When Zn4Si2O7(OH)2·H2O (Imm2) is measured, the volume is 11.46 Å³/atom (70 K, diffraction). When hemimorphite (Zn4Si2O7(OH)2·H2O) is calculated with optB86b-vdW, the V/N is 11.6 Å³/atom.